{"compound": "MoRu3Ni4", "space_group": "Cm", "method": "r²SCAN", "lattice constant a [Å]": 9.518, "lattice constant b [Å]": 2.664, "lattice constant c [Å]": 8.934}
{"compound": "ordered SnSe1.5Te0.5", "space_group": "Pmn21, No. 31", "method": "BEEF-vdW", "formation energy [eV per atom]": -0.26}
{"compound": "Ga2GeSe", "space_group": "I-42d, No. 122", "method": "MACE-MPA-0 (machine-learned potential)", "shear modulus (Hill average) [GPa]": 17.40, "Young's modulus (Hill average) [GPa]": 46.35, "elastic constant C11 [GPa]": 61.11, "elastic constant C12 [GPa]": 40.75, "elastic constant C13 [GPa]": 38.85, "elastic constant C33 [GPa]": 55.25}
{"compound": "stannite Cu2CdSnSe4", "system": "phosphorus on the copper site (PCu), 25% P doping", "method": "MVS", "computed widest gap near the Fermi level [eV]": 0.376, "computed gap between filled and empty levels [eV]": 0.376, "experimental value": "undoped Cu2CdSnSe4 (I-42m): band gap 0.96 eV"}
{"compound": "Ta7Mo", "space_group": "Im-3m", "system": "neutral Ta vacancy (next to 8 Ta), 32-atom cell", "method": "r²SCAN", "mean outward shift of the defect site's first shell of neighbours [Å]": -0.127, "largest shift of a host atom [Å]": 0.128}
{"compound": "Mo4GaGeC2", "space_group": "P-6m2, No. 187", "method": "vdW-DF3-opt1", "computed band gap [eV]": 0.00}
{"compound": "Zr5In3", "system": "(110)-oriented slab, thickness ≈ 8 Å, indexed as {101} in the underlying tetragonal cell", "method": "HSE12", "computed band gap [eV]": 0.00}
{"compound": "SnZnS2", "space_group": "P63mc, No. 186", "system": "two-dimensional (2D) nanosheet, 1 monolayer", "method": "HSE", "remark": "doubtful", "ionization energy [eV]": 4.52}
{"compound": "CrIrAl2", "space_group": "Fm-3m", "system": "(110) surface, 6.4 Å film", "method": "HSE", "magnetic moment [μB per atom]": 0.96}
{"compound": "VSbO5", "space_group": "C2/c, No. 15", "system": "tin on the antimony site (Sn_Sb), 1/4 substitution", "method": "GGA-PBEsol", "net spin moment of the cell [μB]": 1, "largest spin moment on one atom [μB]": 0.215}
{"compound": "TiPdNi4", "space_group": "F-43m, No. 216", "system": "neutral titanium-on-palladium antisite defect (TiPd), 24 atoms/cell", "method": "OFR2", "density of states within about 0.4 eV of the Fermi level [states/eV per atom]": 0.940}
{"compound": "Zn2GaPN4", "space_group": "I-4", "system": "(100) surface, 4.5 Å film", "method": "HSEsol", "remark": "doubtful: it includes the strain energy of another functional's geometry", "surface energy [J/m²]": 2.62}
{"compound": "Ti2NbRu6Al3", "space_group": "C2/m, No. 12", "system": "neutral ruthenium monovacancy (VRu) (next to 4 Al, 2 Nb and 2 Ti), 24 atoms/cell", "method": "r²SCAN", "density of states within about 0.4 eV of the Fermi level [states/eV per atom]": 0.615}
{"compound": "Cs3KTe2Cl8I4", "space_group": "P-4m2, No. 115", "method": "GGA-PBEsol", "electron effective mass [electron masses]": 0.38}
{"compound": "Ir2Ni5Ga", "space_group": "Fmmm, No. 69", "system": "(110) slab, slab thickness = 6.3 Å", "method": "r²SCAN", "magnetic moment [μB per atom]": 0.58}
{"compound": "Rb2LiAlH6", "space_group": "P-3m1, No. 164", "system": "neutral oxygen in an interstitial position (O_i), 60-atom cell, μi = μi(pure element)", "method": "MACE-MPA-0+D3(BJ) (machine-learned potential)", "formation energy [eV]": -3.96}